DFT results

Compound, Symmetry, System, Theory, Remark, Result, expt.
MgCdHgTe3, No. 8, "(0 1 0) slab, 6.9 Å thick layer", DFT (r2SCAN), -, surface formation energy 0.28 J m-2, -
TiS2I2, No. 12, "2D sheet, layer count 1", rVV10, -, E_vac − E_VBM 5.88 eV, -
Ti2Pt3Zn2, No. 166, "(0001) slab, 13.2 Å thick layer", r²SCAN+SOC, -, surface formation energy 0.97 J m-2, -
YTiNbIr2, No. 119, -, PET-OMAD-S (machine-learned potential), -, C44 35.86 GPa; VRH Poisson's ratio 0.371; polycrystalline P-wave velocity 4.553 km s⁻¹; aggregate shear-wave velocity V_S 2.061 km s⁻¹; Debye characteristic temperature from elastic data 257.6 K, -
Li2SO4, Cmcm, "neutral S vacancy, 42-atom cell, from the pure elements", DFT (r2SCAN), -, formation enthalpy 9.34 eV, -
Cd3S2Se, P63mc, "(10-10) surface, 3.6 Å film", hybrid DFT (HSE06), -, E_vac − E_VBM 6.18 eV, -
HfSnPt2Se8, No. 2, "Sb on the Sn site (Sb_Sn), 1 of 4 replaced", r²SCAN+rVV10, -, electronic density of states near the Fermi level (within about 0.4 eV) 0.178 states/eV per atom, -
B2 ScZn, Pm-3m, "(110) surface, 11.7 Å film", DFT (LDA), doubtful: it includes the strain energy of another functional's geometry, surface formation energy 1.71 J m-2, -
CoGa2, No. 123, -, DFT-PBEsol, -, formation energy -0.31 eV atom⁻¹, -
Hf3Ru2Pd, P4/mmm, "(110) surface, 9.0 Å film", BEEF-vdW, -, work function 4.34 eV, -
CrCo2, No. 63, -, OFR2, -, electronic density of states near the Fermi level (within about 0.2 eV) 1.129 states/eV per atom, -
As3Se2SCl3, R3, -, MACE-MPA-0+D3(BJ) (machine-learned potential), -, Voigt–Reuss–Hill shear modulus 6.91 GPa; Hill-averaged Young's modulus 18.52 GPa; maximum phonon frequency at Γ (simulation cell) 288.9 1/cm; mixing enthalpy with respect to P3m1 AsSeCl and P3m1 AsSCl -2.054 meV/atom; VRH Poisson's ratio 0.340, -
LiBa3SrBi3O12, No. 166, -, DFT (r2SCAN), -, formation energy -2.02 eV atom⁻¹, -
Au4In2Sb, No. 166, -, WC, -, electronic density of states near the Fermi level (within about 0.2 eV) 0.396 states/eV per atom, -
ScIn2Al3N6, No. 8, "Hg on the Al site (Hg_Al) (site 2 of 3), 1 of 9 replaced", DD-r²SCANH, -, theoretical widest band gap in the vicinity of the Fermi level 1.391 eV; theoretical E_LUMO − E_HOMO 0.844 eV; total spin moment m_s of the cell 1 μB; maximum atom-resolved spin moment 0.382 μB, -
CoPdNi4, No. 156, -, HSEsol, -, magnetic moment 0.87 μB/atom, -
BaHfN2, P4/nmm, "In substituting for Hf, 1 in 8", r²SCAN+rVV10, -, energy of substitution 5.99 eV, -
TaW4Mo3, No. 47, "Re on the Mo site (Re_Mo) (site 1 of 2), 1 of 12 replaced", hybrid DFT (HSE06), -, electronic density of states near the Fermi level (within about 0.4 eV) 0.335 states/eV per atom, -
RuCo, No. 156, "Ir on the Co site (Ir_Co) (site 3 of 5), 6.67% Ir-doped", DFT (r2SCAN), -, lattice constant a 2.640 Å; c lattice constant 20.59 Å; average distance from the impurity site to the 12 nearest atoms 2.605 Å; change in average atomic volume 0.746 %, -
CaGa4O7, C2/c, -, PBEsol+D3, doubtful: it includes the strain energy of another functional's geometry, formation energy -2.19 eV atom⁻¹, -
MgAgZn2Se4, No. 121, "neutral interstitial Ar (Ar_i), pure-element reservoirs, 32-atom supercell", hybrid DFT (HSE06), doubtful: it includes the strain energy of another functional's geometry, formation enthalpy 0.57 eV, -
ScGa2AlN4, No. 6, -, DFT-PBEsol, -, Voigt–Reuss–Hill shear modulus 78.00 GPa; Hill-averaged Young's modulus 203.9 GPa; maximum phonon frequency at Γ (simulation cell) 695.4 1/cm; VRH Poisson's ratio 0.307; polycrystalline P-wave velocity 7.726 km s⁻¹; aggregate shear-wave velocity V_S 4.076 km s⁻¹, -
ZrPtSi2, No. 63, "(0 0 1) slab, 3.9 Å thick layer", HISS, doubtful: it includes the strain energy of another functional's geometry, surface formation energy 1.76 J m-2, -
zinc blende BeO, -, "(1 1 0) slab, 10.8 Å thick layer", HISS, -, theoretical minimum vertical band gap 8.257 eV, "bulk BeO (wurtzite, P63mc): band gap 10.6 eV"
Ba2MgBi2, No. 15, "In on the Mg site (In_Mg), 1 of 6 replaced", hybrid DFT (HSE06), doubtful: it includes the strain energy of another functional's geometry, energy of substitution 1.05 eV, -
Zr6PtPd, No. 139, "(1 0 0) slab, 9.3 Å thick layer", HSE12s, -, electronic density of states near the Fermi level (within about 0.2 eV) 0.768 states/eV per atom, -
monoclinic ScOF, P21/c, "(010) surface, 5.1 Å film", DFT (LDA), -, E_vac − E_VBM 4.19 eV, -
Y2ScAlO6, No. 14, -, DFT (LDA), doubtful: it includes the strain energy of another functional's geometry, formation energy -3.88 eV atom⁻¹, -
NbS, No. 164, "Hf on the Nb site (Hf_Nb), 1 of 18 replaced", DFT (r2SCAN), -, lattice constant a 3.301 Å; c lattice constant 6.651 Å; average distance from the impurity site to the 6 nearest atoms 2.536 Å; change in average atomic volume 0.571 %, -
Ta3WCo6, No. 1, -, EAM (force field), doubtful: it relaxed to a cell whose proportions differ from the given one's by over 8%, B_0 205 GPa, -
CaLa2In9, P4/mmm, "neutral In vacancy (site 1 of 4), 24-atom cell", r²SCAN+SOC, -, electronic density of states near the Fermi level (within about 0.4 eV) 0.478 states/eV per atom, -
BaMgAsH, No. 156, "Ge on the As site (Ge_As), 1 of 9 replaced", DFT (r2SCAN), -, lattice constant a 4.533 Å; c lattice constant 5.062 Å; average distance from the impurity site to the 3 nearest atoms 2.680 Å; change in average atomic volume 0.074 %, -